First-principles data

| crystal | space group | case | method | remark | result | experimental value |
|---|---|---|---|---|---|---|
| TaTiSi4 | Amm2 | - | AM05 | doubtful: it includes the strain energy of another functional's geometry | formation energy per atom -0.6 eV atom⁻¹ | - |
| InScN2 | P-4m2 | - | PET-OMAD-S (machine-learned potential) | - | wavenumber of the lowest-lying optical phonon at the Brillouin zone centre (negative if imaginary) 154.8 cm^-1 | - |
| aluminum niobium oxide (AlNbO4) | P-4m2, #115 | at 5 GPa | PBEsol | doubtful | hole effective mass mh* harmonically averaged over directions 1.056 m_0 | - |
| Ni4SiGe3 | Pmn21, #31 | - | PET-OMat-S (machine-learned potential) | - | atomic volume 13 Å³/atom | - |
| PdAgCuSb | P3m1 | - | RPBE | doubtful | average electron speed at the Fermi level 7.571 10⁵ m/s | - |
| SrCaGa2H2F8 | I4/mmm, #139 | (100) in-plane biaxial strain of -2% | PBEsol | - | atomic volume 13 Å³/atom | - |
| Y2Sc2AlInAs6 | P2/m | - | MACE-MPA-0 (machine-learned potential) | - | isotropic shear modulus μ (Hill approximation) 32.87 GPa; aggregate Young's modulus Y (VRH) 86.24 GPa; ν (Hill average) 0.312; longitudinal sound velocity vl (polycrystalline) 4.761 km/s; polycrystalline transverse sound velocity 2.489 km/s; ΘD (elastic) 294.0 K | - |
| RhPtAl2 | P4/mmm | - | PBEsol | - | formation energy per atom -1.0 eV atom⁻¹ | - |
| PbSi2N4 | Pm | - | GFN1-xTB (tight binding) | without LO-TO splitting | maximum zone-center phonon frequency (no LO-TO splitting) 860 cm^-1 | - |
| rhombohedral Ba2BiTaO6 | - | +2% [0001] uniaxial strain, lateral dimensions fixed | PBE0@PBE | - | calculated minimum direct band gap 4.496 eV | Ba2BiTaO6 (R-3): band gap 3.2 eV (film, 40 nm, optical absorption) |
| TaMoGe2Si2 | Cm, #8 | - | PBE | - | electronic DOS g(EF) 0.282 states/eV per atom | - |
| InAlPCl | R3m, #160 | - | PBE+D3(BJ) | - | wavenumber of the lowest-lying optical phonon at the Brillouin zone centre (negative if imaginary) -35.40 cm^-1 | - |